Simulation summary

Formula, Space group, Case, Functional, Result, expt.
Mg2CdZnS4, P3m1, +1.2% biaxial strain in the (0001) plane, hybrid DFT (HSE06), calculated Eg^dir 3.049 eV; hole conductivity effective mass (directional harmonic mean) 0.694 m_e; energy relative to the unstrained structure 2.049 meV/atom; mean in-plane normal stress in the tension-positive convention 1.308 GPa, -
HfTiS₃Se, No. 6, -, HSE12, calculated Eg^dir 1.182 eV, -
MnSe, P-3m1, +1% biaxial strain in the (0001) plane, rev-vdW-DF2, calculated Eg^dir 0.933 eV, MnSe (F-43m): band gap = 3.4 eV (film)
yttrium sesquisulfide (Y₂S₃), No. 70, -, DFT (PBEsol), calculated Eg^dir 1.674 eV, "Y2S3 (monoclinic, P21/m): band gap = 2.58 eV"
barium tetragermanate (BaGe₄O₉), No. 150, -, HSE03, calculated Eg^dir 4.937 eV, -
Ca2GeF8, C2/m, on the lattice of Sr2GeF8, hybrid DFT (HSE06), calculated Eg^dir 7.450 eV, -
tetragonal perovskite lead titanium oxide, -, -, HISS, calculated Eg^dir 4.475 eV; hole conductivity effective mass (directional harmonic mean) 0.544 m_e, -
C₈H₇SbTe₂, No. 4, -, N12, calculated Eg^dir 0.719 eV, -
Bi₂Sb₄SeTe₈, No. 8, +3.6% equibiaxial strain in (001), TPSSh, calculated Eg^dir 0.393 eV, -
chalcopyrite silver aluminium telluride, -, at p = 3 GPa, DFT (PBEsol), calculated Eg^dir 1.307 eV, "AgAlTe2 (chalcopyrite, I-42d) at ambient pressure: band gap = 2.27 eV (300 K)"
CHN₅O₃, No. 9, "under uniaxial strain of -2.4% in the [001] direction, other dimensions fixed", HSE06+D3, calculated Eg^dir 4.846 eV, -
sodium metaaluminate (NaAlO₂), No. 194, -, DFT (r2SCAN), calculated Eg^dir 2.240 eV, -
In₃Ga₂As₂Sb₃, No. 5, -, evGW0@r2SCAN, calculated Eg^dir 0.546 eV, -
Mg₈TiSi₃O₁₆, No. 6, -, mTASK, calculated Eg^dir 6.026 eV, -
LiF2H, R-3m, -, WC, calculated Eg^dir 8.390 eV, -
Sn₂LaTaO₆, No. 148, -, hybrid DFT (HSE06), calculated Eg^dir 3.672 eV; G_VRH 30.41 GPa; aggregate Young's modulus Y (VRH) 78.83 GPa; elastic tensor component C11 116.4 GPa; elastic tensor component C12 83.61 GPa; elastic tensor component C13 26.19 GPa, -
InGa2AlAs4, I-4, -, r2SCAN+D3(BJ), calculated Eg^dir 1.105 eV, -
NaYSSe, No. 160, +1.5% [0001]/[1-100] shear strain, hybrid DFT (HSE06), calculated Eg^dir 3.828 eV; median optical transition energy 7.004 eV; energy relative to the unstrained structure 0.394 meV/atom; shearing stress (τ) 0.357 GPa, -
stannic oxide (SnO₂), No. 227, -, DD-r2SCANH, calculated Eg^dir 5.099 eV, "SnO2 (P42/mnm): band gap = 3.6 eV (300 K, optical)"
C2As2F12N2Te4, P21/c, at 4 GPa, HISS, calculated Eg^dir 2.005 eV, -
Cd₂HfTiO₆, No. 146, +3% axial strain in the [0001] direction, DSH, calculated Eg^dir 5.309 eV, -
MgHg₄Zn₃Te₈, No. 156, -, GAM, calculated Eg^dir 0.191 eV, -
sinoite (disilicon dinitride oxide), -, -, hybrid DFT (HSE06), calculated Eg^dir 6.618 eV, -
In₅GaSe₆, No. 8, "+2% biaxial strain parallel to (001), zero out-of-plane strain", HSE06+D3, calculated Eg^dir 0.950 eV; energy relative to the unstrained structure 6.429 meV/atom; mean in-plane normal stress in the tension-positive convention 1.712 GPa, -
baddeleyite-type TaNO, -, -, hybrid DFT (HSE06), calculated Eg^dir 3.392 eV, "smallest direct gap = 2.67 eV (powder, optical)"
C₆Al₂Cl₁₀N₂S₄, No. 2, -2% axial strain in the [001] direction, DFT (LDA), calculated Eg^dir 0.824 eV, -
Ga2Se3S2, Cm, -, hybrid DFT (HSE06), "calculated Eg^dir 2.852 eV; G_VRH 19.53 GPa; aggregate Young's modulus Y (VRH) 40.92 GPa; Poisson's ratio from the Hill-averaged bulk and shear moduli 0.048; longitudinal sound speed in the polycrystalline material 3.098 km s⁻¹; speed of sound (shear waves, polycrystal) 2.135 km s⁻¹", -
yttrium selenide fluoride (YSeF), No. 194, keeping the YSF lattice, r2SCANh, calculated Eg^dir 3.933 eV, -
YVSe4, I41/a, -, hybrid DFT (HSE06), calculated Eg^dir 0.939 eV; hole conductivity effective mass (directional harmonic mean) 1.234 m_e, -
CdPbO₂, No. 25, at p = 8 GPa, HSE06+D3, calculated Eg^dir 2.227 eV, -
TiNBr, R-3m, -, evGW0@r2SCAN, calculated Eg^dir 2.552 eV, -
tellurium(VI) oxide (TeO₃), No. 114, -, HSE06+D3(BJ), calculated Eg^dir 1.853 eV, -